Experimentally, unstrained GeO2 (rutile, P42/mnm) has a band gap of 4.68 eV (10 K, optical absorption). Calculations on rutile GeO2 (ε_[001] = -1.5%, uniaxial) with DFT-LDA yield a calculated Eg^dir of 1.684 eV.

Calculations on FeMnBr6 [R3, #146] (biaxially strained by +3.6% in the (0001) plane) with rev-vdW-DF2 yield a unit cell dimension a of 6.607 Å, a lattice constant c of 17.69 Å, a mass density of 4.396 g cm⁻³, a nearest-neighbor distance averaged over all atoms of 2.520 Å, a d_min(Br–first shell) of 2.512 Å and a largest Br–ligand distance in the first coordination shell of 2.581 Å.

With RPBE, we obtain for TaTi3ZrN5 [I4mm, #107] (remark: doubtful: it includes the strain energy of another functional's geometry) a heat of formation of -1.56 eV atom⁻¹.

With PBE+D3(BJ), we obtain for AlB3N4 [Pmm2, #25] (at 1.5 GPa) a unit cell dimension a of 2.636 Å, a b lattice parameter of 6.150 Å, a lattice constant c of 4.701 Å, a mass density of 2.516 g cm⁻³, a nearest-neighbor distance averaged over all atoms of 1.498 Å and a d_min(B–first shell) of 1.365 Å.

With DFT (PBE), we obtain for ZnMgCd2S2Se2 [Fmm2, #42] (ε = -2.4% along [010], all other strain components zero) a calculated Eg^dir of 1.378 eV.

When TiN (Fm-3m) is measured, the volume is 9.49 Å³/atom (diffraction). With DFT (PBE), we obtain for rock salt TiN [Fm-3m, #225] a volume of 9.6 Å^3/atom.

Calculations on Ta2LiNaO6 [Pmm2, #25] with DFT (PBEsol) yield a lowest zone-center optical phonon frequency (negative if imaginary) of 68.29 1/cm.

With HSE06@PBE, we obtain for AlY5N6 [P31m, #157] a calculated bandgap of 2.72 eV.

Calculations on LaScBr4Cl2 [Pm] (-1.5% uniaxial strain along [001]) with DFT (PBEsol) yield a calculated bandgap of 2.31 eV.

Calculations on Zn4Cd3MgO8 [Cm, #8] with DFT (PBEsol) yield a calculated Eg^dir of 0.436 eV.

Calculations on AlGa3N2Sb2 [Pmm2, #25] with DFT (PBE) yield a mass density of 5.484 g cm⁻³, a nearest-neighbor distance averaged over all atoms of 2.177 Å, a unit cell dimension a of 3.283 Å, a b lattice parameter of 4.054 Å, a lattice constant c of 11.55 Å and an average nearest-neighbor distance at the 4-coordinate N site of 2.048 Å.

Calculations on TiHfPb2O6 [P4mm, #99] with DFT (PBE) yield a lowest zone-center optical phonon frequency (negative if imaginary) of 42.49 1/cm, an average ε∞ of 6.265, a long-wavelength refractive index n∞ averaged over polarisation directions of 2.503 and a linear birefringence (e-ray index minus o-ray index) of -0.090.

Experiment gives Mn5Si3 (P63/mcm) a formation enthalpy of -231 kJ/mol, or -0.299 eV/atom (298 K). With DFT (PBE), we obtain for hexagonal Mn5Si3 [P6_3/mcm, #193] a heat of formation of -0.33 eV atom⁻¹.

With DFT (PBEsol), we obtain for InB3Sb4 [Pm, #6] a near-Fermi-level density of states (DOS, window half-width ≈ 0.2 eV) of 0.157 states/eV per atom.

With DFT-LDA, we obtain for Ti2SnSr3O9 [P4/mmm, #123] a calculated Eg^dir of 2.098 eV.

With HSE06 hybrid DFT, we obtain for Hg3Se2Te [P-3m1] (on the lattice of Pb3Se2Te) a calculated bandgap of 0.00 eV.

With r2SCAN meta-GGA, we obtain for an atomically thin sheet of VSn2Se6 (+1.5% equibiaxial in-plane strain) a near-Fermi-level density of states (DOS, window half-width ≈ 0.2 eV) of 0.383 states/eV per atom, a spin polarization ratio near the Fermi energy of 71.64 % and a highest spin magnetic moment among all atomic sites of 1.345 μB.

Calculations on cubic CaCsCl3 (biaxially strained by -3% in the (110) plane) with DFT (PBE) yield a volume of 31.4 Å^3/atom.

With revPBE, we obtain for Ni2CoTiSi4 [Pm, #6] a calculated bandgap of 0.00 eV.

Calculations on Sn3SiO8 [Immm, #71] with DFT (PBE) yield a hole eff. mass (directional harmonic avg.) of 1.411 m0, a G_VRH of 71.83 GPa and an isotropic Young's modulus in the Voigt–Reuss–Hill (VRH) scheme of 189.6 GPa.

Calculations on GaZnHgSb2 [P2/m, #10] with PET-OMAD-S (machine-learned potential) yield a heat of formation of 0.15 eV atom⁻¹.

With r2SCAN meta-GGA, we obtain for NaK5Te3 [P-62m, #189] a volume of 43.9 Å^3/atom.

Calculations on MgCu2-type Al2Sr [Fd-3m, #227] with MACE-MPA-0 (machine-learned potential) yield a volume of 23.6 Å^3/atom.

Calculations on Al8P7As [R3, #146] (keeping the Ga8P7As lattice) with DFT (PBEsol) yield a nearest-neighbor distance averaged over all atoms of 2.337 Å and an average nearest-neighbor distance at the 4-coordinate Al site of 2.391 Å.